Computed values

crystal, symmetry, system, functional, remark, calculated minimum direct energy gap [eV], measured
plumbous chloride, "Cmce, No. 64", at the lattice parameters of PbBr2, PBE0@PBE, -, 5.151, "unstrained PbCl2 (orthorhombic, Pnma): band gap = 4.86 eV (5 K, from n=1 and n=2 excitons, assumed hydrogenic, exciton series)"
LiNbO3-type magnesium metasilicate, -, "under biaxial strain of +2.4% in the (0001) plane, other dimensions fixed", PBE, -, 4.423, "unstrained MgSiO3 (enstatite, Pbca): band gap = 8.8 eV (300 K, normal-incidence specular reflectance)"
ScAlNb2O8, "C222, No. 21", "under biaxial strain of +3.6% in the (010) plane, other dimensions fixed", LDA, -, 1.909, -
potassium cadmium trifluoride, "Pm-3m, No. 221", at the lattice parameters of KZnF3, RPBE, -, 5.917, -
SiGeO4, Cmmm, -, HSE06@PBE, -, 5.373, -
sodium monoxide, "Pn-3m, No. 224", -, revPBE+D3(BJ), -, 0.792, -
SnZnO2, "P4mm, No. 99", at a pressure of 2 GPa, HSE06@PBE, -, 2.164, -
Sc2SnO5, "Cmcm, No. 63", -, PBEsol, -, 3.667, -
ordered Si0.5Ge0.5, "P3m1, No. 156", uniaxial strain ε = +1.5% along [0001], GFN1-xTB (tight binding), doubtful: the gap is so narrow that the bands may be crossed or inverted, 0.718, -
ordered CdSe0.25Te0.75, "R3m, No. 160", biaxially strained by +3% in the (10-10) plane, PBE0, -, 1.367, -
ordered PbS0.875Se0.125, "P2/m, No. 10", biaxially strained by +0.75% in the (001) plane, LAK, -, 0.989, -
ordered Ga0.5Al0.5As0.5Sb0.5, "Pmm2, No. 25", -, rSCAN, -, 0.560, -
SiO2, I-42d, -, PBE, -, 5.994, "SiO2 (P42/mnm): optical gap = 8.75 eV (single crystal, 290 K, optical absorption threshold)"
HfO2, P42/nmc, -, B3LYP, -, 6.649, "HfO2 (monoclinic, P21/c): smallest direct gap = 5.61 eV (powder, 300 K, diffuse reflectance)"
Hg3AsSe4I, "P63mc, No. 186", -, HSE06@PBE, -, 2.029, -
ordered MgS0.5Te0.5, "R3m, No. 160", -, PBE+D3, -, 1.536, -